DFT results

## In3O2Y6 (space group #139)
SevenNet-l3i5 (machine-learned potential) results
volume: 25.4 Å³/atom

## ordered Mg0.2Zn0.8Se0.8Te0.2 (space group #44), -3.6% biaxial strain in the (001) plane, other dimensions held
r²SCAN results
calculated smallest direct gap: 1.907 eV

## AsBiLu2 (space group #129)
r2SCAN+SOC results
volume: 30.0 Å³/atom

## lanthanum hafnate (La2Hf2O7) (space group #4)
r²SCAN results
remark: doubtful: two programs disagree under PBEsol
hole mass (harmonic mean over directions): 1.721 m_e

## Hf2CrAg (space group P4/mmm)
r²SCAN results
density: 11.98 g/cm³
mean distance to the nearest neighbour: 2.796 Å
lattice constant a: 3.204 Å
lattice constant c: 6.975 Å
mean distance from the Hf site to its 13 nearest neighbours: 2.982 Å

## ordered Si0.5Ge0.5 (space group #115), +1.5% biaxial strain in the (100) plane
PBEsol results
onset of strong absorption (10 per μm): 1.742 eV
reflectance at 589 nm: 47.88 %
refractive index at 589 nm: 5.093
extinction coefficient at 589 nm: 1.402
refractive index at 193 nm: 0.693
extinction coefficient at 193 nm: 2.528

## MnS2Te (space group #166), -2% biaxial strain in the (0001) plane
r²SCAN results
remark: doubtful
volume: 21.4 Å³/atom

## C6H10N2O4 (space group Ibam), at 1.5 GPa
HSE06+D3(BJ) results
calculated band gap: 2.35 eV

## RuIr (space group Pmma)
PET-OMat-S (machine-learned potential) results
volume: 14.1 Å³/atom

## C8H8OSe2 (space group #2), at 2 GPa
BEEF-vdW results
hole mass (harmonic mean over directions): 2.238 m_e

## Ag3Rh5 (space group #25)
MACE-MPA-0 (machine-learned potential) results
lowest optical phonon at the zone centre (negative if imaginary): 52.53 cm⁻¹

## Ga2O5Si (space group #62)
r²SCAN results
calculated band gap: 4.15 eV

## Cr3N4Nb4W (space group #38)
HSE06 results
volume: 11.2 Å³/atom

## ordered MnAl1.5Ga1.5 (space group #21)
HSE06 results
density of states within about 0.2 eV of the Fermi level: 0.358 states/eV per atom
spin polarisation near the Fermi level: -17.38 %
largest spin moment on one atom: 4.094 μB

## LaEuMn2O6 (space group P4/mmm)
PET-OMat-S (machine-learned potential) results
lowest optical phonon at the zone centre (negative if imaginary): 44.50 cm⁻¹

## iridium tetrafluoride (IrF4) (space group #43), at 7.5 GPa
r²SCAN results
lattice constant a: 9.003 Å
lattice constant b: 9.619 Å
lattice constant c: 5.222 Å
density: 7.879 g/cm³
mean distance to the nearest neighbour: 1.917 Å
shortest distance from Ir to its first shell of neighbours: 1.874 Å
expt.: IrF4 (Fdd2): a = 9.25 Å (296 K, X-ray powder diffraction, on the paper's own axes)

## Al6Ge2Mn (space group #189)
PBEsol results
formation energy: -0.09 eV/atom

## AgPd2Sb (space group #123)
PET-OMat-S (machine-learned potential) results
remark: doubtful: it relaxed to a cell whose proportions differ from the given one's by over 8%
elastic constant C44: 38.96 GPa
Poisson's ratio (Hill average): 0.406
longitudinal speed of sound in a polycrystal: 3.768 km/s
transverse speed of sound in a polycrystal: 1.496 km/s
elastic Debye temperature: 194.1 K

## Ba2CdIn6 (space group #164)
PBEsol results
volume: 28.4 Å³/atom

## Co2Cu3Ni3 (space group #6)
EAM (force field) results
lowest optical phonon at the zone centre (negative if imaginary): 128.8 cm⁻¹

## Cl6NS2Sb (space group #71), at 6 GPa
rev-vdW-DF2 results
calculated smallest direct gap: 0.587 eV

## W2S2SeTe, sheet
PBEsol results
formation energy: -0.59 eV/atom

## Mn2SSe2 (space group #166)
HSE06 results
net magnetic moment: 1.60 μB/atom

## Al4AsGa2Sb5 (space group #156)
GAM results
elastic constant C44: 27.12 GPa
Poisson's ratio (Hill average): 0.224
Vickers hardness (empirical estimate): 4.508 GPa
longitudinal speed of sound in a polycrystal: 4.413 km/s
transverse speed of sound in a polycrystal: 2.631 km/s
elastic Debye temperature: 279.4 K